First-principles data

Calculations on GaCsTe2 in C2/c with MS2 yield a computed band gap of 1.73 eV.
Calculations on the Pb3SSeTe (110) surface in I4mm (9.3 Å film) with PBE yield a computed band gap of 0.73 eV.
With PBEsol, we obtain for manganese distannide in I4/mcm a computed band gap of 0.00 eV.
With GLLB-SC, we obtain for a sheet of As2Sb2SeS5 a computed band gap of 0.85 eV.
With PBE+D3(BJ), we obtain for the (100) surface of Cu2AlN2I in I-4m2 (7.6 Å film) a computed band gap of 0.00 eV.
Calculations on a sheet of BN in Fmm2 (4 layers) with r²SCAN yield a computed band gap of 4.24 eV. Measurements on BN (hexagonal, P63/mmc) find a band gap of 5.9 eV (monolayer, 298 K, approximate value).
Calculations on VTiO4 in P2_1/m with PBEsol0 yield a computed band gap of 3.22 eV.
With HSE06@PBE, we obtain for the cubic cadmium selenide (110) surface in F-43m (10.9 Å film) a computed band gap of 1.95 eV. Experiment gives bulk CdSe (sphalerite, F-43m) a band gap of 1.7 eV (300 K, direct).
With LDA, we obtain for a free-standing 2D crystal of ordered GeS0.25Se0.25Te0.5 in Pm (1 layer) a computed band gap of 0.75 eV.
Calculations on 4H-lead(II) iodide in P6_3mc with HSE06@PBE yield a computed band gap of 2.82 eV. When PbI2 (P63mc) is measured, the band gap is 2.44 eV (nanostructure, 27 nm, band-edge photoluminescence peak wavelength).
Calculations on the ZrHfC (100) surface in Pmn2_1 (10.0 Å film) with PBEsol yield a computed band gap of 0.00 eV.
Calculations on a free-standing 2D crystal of TlGeF3 in P2_1/m (1 layer) with HSE06@PBE yield a computed band gap of 5.49 eV.